DFT results

PET-OMat-S (machine-learned potential) run on WPd2NiGe2 (space group P-4m2, No. 115) finished: lowest optical phonon at the zone centre (negative if imaginary) = 29.93 cm⁻¹
r²SCANh run on Co2PdSiO4 (space group Fmm2) finished: calculated band gap = 0.92 eV
PET-OMat-S (machine-learned potential) run on CaTiIrAl (space group P4/nmm, No. 129), ε_biax = -1% in the (110) plane finished: volume = 17.3 Å³/atom
DFT (PBEsol) run on SrMg2Ag2 (space group I4/mmm, No. 139) finished: formation energy = -0.23 eV/atom
DFT (PBEsol) run on ZrNbPt2Pd4 (space group P4/mmm, No. 123) finished: density of states within about 0.2 eV of the Fermi level = 0.915 states/eV per atom
r2SCAN meta-GGA run on Mg3Y4Ga (space group P4/mmm, No. 123), ε_biax = +3% in the (001) plane finished: lattice constant a = 3.840 Å, lattice constant c = 14.62 Å, density = 3.838 g/cm³, mean distance to the nearest neighbour = 3.251 Å, shortest distance from Mg to its first shell of neighbours = 3.287 Å, longest distance from Mg to its first shell of neighbours = 3.840 Å
r2SCAN meta-GGA run on InCuAl2O4 (space group P-6m2, No. 187), -2.25% axial strain in the [11-20] direction finished: volume = 10.7 Å³/atom
HSE06 hybrid DFT run on Co3CuAg4 (space group P3m1, No. 156) finished: net magnetic moment = 0.77 μB/atom
SevenNet-l3i5 (machine-learned potential) run on Ba3SrTa2O9 (space group P-3m1, No. 164) finished: volume = 16.1 Å³/atom; vs measured: Ba3SrTa2O9 (P63/mmc): volume = 16.34 Å³/atom (diffraction)
DFT (PBEsol) run on V4NiGaC2 (space group P-6m2, No. 187) (remark: doubtful: two programs disagree under PBEsol) finished: extinction coefficient at 589 nm = 3.493
LDA+U+SOC run on LiNdSe2 (space group R-3m) finished: hole mass (harmonic mean over directions) = 0.664 m_e, largest spin moment on one atom = 2.784 μB, largest orbital moment on one atom, in size = 4.427 μB
HSE06 hybrid DFT run on Mg3Cd3S4Se2 (space group P3m1, No. 156), ε_biax = -1.5% in the (0001) plane finished: calculated smallest direct gap = 2.299 eV, hole mass (harmonic mean over directions) = 0.506 m_e, energy relative to the unstrained cell = 3.613 meV/atom, mean in-plane stress, positive in tension = -1.440 GPa
PET-OMat-S (machine-learned potential) run on AgCuPdSn (space group Pmmm, No. 47) finished: lowest optical phonon at the zone centre (negative if imaginary) = 46.36 cm⁻¹
MACE-MPA-0 (machine-learned potential) run on SnGe8C (space group R3m, No. 160) finished: elastic constant C44 = 24.88 GPa, Poisson's ratio (Hill average) = 0.302, Vickers hardness (empirical estimate) = 4.277 GPa, longitudinal speed of sound in a polycrystal = 4.343 km/s, transverse speed of sound in a polycrystal = 2.313 km/s, elastic Debye temperature = 273.2 K
r2SCAN meta-GGA run on Ce2Au2O2TeS (space group Imma) finished: formation energy = -1.99 eV/atom
PET-MAD-S 1.6 (machine-learned potential) run on Sr4In2Ag6Sn3Ge5 (space group Fmm2, No. 42) (remark: without LO-TO splitting) finished: highest zone-center phonon frequency = 215 cm-1
SOGGA run on Ti3V2N4 (space group C2/m), at 16 GPa finished: volume = 9.2 Å³/atom
r²SCAN+D3(BJ) run on ordered Mo0.25W0.75Te2 (space group P-1, No. 2) finished: formation energy = -0.16 eV/atom
r2SCAN meta-GGA run on Mg2ZrTiN4 (space group P2/m, No. 10) finished: volume = 10.6 Å³/atom
rVV10 run on C3H5N3O8 (space group Cmc21, No. 36), at a pressure of 2 GPa (remark: without LO-TO splitting) finished: highest zone-center phonon frequency = 3117 cm-1
r²SCAN+D3(BJ) run on SiH3F (space group P21/c, No. 14) (remark: doubtful) finished: hole mass (harmonic mean over directions) = 2.340 m_e
EAM (force field) run on CoPt2Ni8 (space group C2/m, No. 12), ε_biax = +1% in the (010) plane finished: volume = 11.4 Å³/atom
GW (G₀W₀@HSE06) run on K2NiF4-type Rb2ZnF4 finished: calculated smallest direct gap = 9.813 eV
r2SCAN meta-GGA run on Rh7Li (space group Fm-3m, No. 225) finished: volume = 13.4 Å³/atom
rVV10 run on C7H4NiO2S7 (space group C2/c, No. 15), at a pressure of 1 GPa finished: volume = 14.1 Å³/atom; vs measured: C7H4NiO2S7 (C2/c) at ambient pressure: volume = 15.38 Å³/atom (diffraction)
HISS run on Au5NiBi (space group P4/mmm, No. 123) finished: volume = 19.2 Å³/atom
r²SCAN+D3(BJ) run on CF4 (space group C2/c, No. 15), at a pressure of 2 GPa finished: longest distance from F to its first shell of neighbours = 1.323 Å, change in volume = -14.11 %
DFT (PBEsol) run on Hf8Cr (space group I4/mmm, No. 139) finished: formation energy = 0.17 eV/atom
AM05 run on Mn2P (space group I4/mcm, No. 140) (remark: doubtful: it includes the strain energy of another functional's geometry) finished: formation energy = -0.44 eV/atom
vdW-DF3-opt2 run on Li5PSe (space group P4/mmm) finished: mean electron effective mass = 0.47 m_e
r²SCAN-L run on CuMo7 (space group P4/mmm) finished: density of states within about 0.2 eV of the Fermi level = 0.887 states/eV per atom
r2SCAN meta-GGA run on SrIrPdO6 (space group P312, No. 149) (remark: doubtful) finished: mean distance to the nearest neighbour = 2.012 Å, mean distance from the Ir site to its 6 nearest neighbours = 1.942 Å